Simulation summary

compound	symmetry	case	theory	remark	result	lab value
TaWIrRh5	Amm2	-	DFT-LDA	doubtful: it includes the strain energy of another functional's geometry	heat of formation -0.5 eV/atom	-
stannite Cu₂MnGeSe₄	-	-	DFT-LDA	-	magnetization M 0.6 μB/atom	-
trigonal Zr₅S₆Te₄	P3m1	-	r²SCAN+D3(BJ)	-	electronic density of states near the Fermi level (within about 0.4 eV) 0.256 states/eV per atom	-
cubic SnO₂ (stannic oxide)	Fd3̄m	under uniaxial strain of -2.4% in the [110] direction	DD-r²SCANH	-	calculated lowest direct bandgap 5.109 eV	unstrained SnO2 (P42/mnm): band gap 3.6 eV (300 K, optical)
tetragonal CuAlSiO₄	I4̄	-	DFT (PBEsol)	-	calculated lowest direct bandgap 1.102 eV	-
TiNiAl4	F222	-	DFT (PBEsol)	-	heat of formation -0.2 eV/atom	-
BaAs3	C2/m	+1% uniaxial strain along [001]	r2SCAN meta-GGA	-	cell volume per atom 28 Å³/atom	-
tetragonal HfTiCoIn	P4mm	-	DFT (PBEsol)	-	heat of formation -0.3 eV/atom	-
TiPt2S2Se4	P3m1	at 0.5 GPa	rVV10	-	cell volume per atom 21 Å³/atom	-
antiferroelectric lead zirconium oxide	-	under biaxial strain of +2% in the (001) plane	DFT (PBEsol)	-	conduction-band effective mass 0.36 m₀	-
tetragonal Nb₅Te₄	I4/m	[001]–[100] shear strain: +1.12%	SevenNet-l3i5 (machine-learned potential)	-	energy relative to the unstrained structure 0.402 meV atom⁻¹; shear stress component 0.516 GPa	-
tetragonal Ta₃Mn₂Ag	P4/mmm	using the Hf₃Mn₂Ag cell parameters	rev-vdW-DF2	-	electronic density of states near the Fermi level (within about 0.2 eV) 0.848 states/eV per atom	-
orthorhombic SrCuO₂	-	under uniaxial strain of +2% in the [010] direction	DFT (PBEsol)	doubtful	cell volume per atom 13 Å³/atom	-
rhombohedral Pb₃Cd₂Se₅	R3̄m	-	r2SCAN meta-GGA	-	calculated lowest direct bandgap 0.852 eV	-
tetragonal RbLiHgTe₂	I4̄m2	-	AM05	-	directionally averaged hole effective mass (harmonic mean) 0.242 m₀; G_Hill 10.67 GPa; polycrystalline Young's modulus (Hill) 27.53 GPa; single-crystal elastic constant C11 49.69 GPa; single-crystal elastic constant C12 6.48 GPa	-
monoclinic aluminium niobate	-	under uniaxial strain of +1.5% in the [010] direction	r²SCAN+D3(BJ)	-	cell volume per atom 12 Å³/atom	-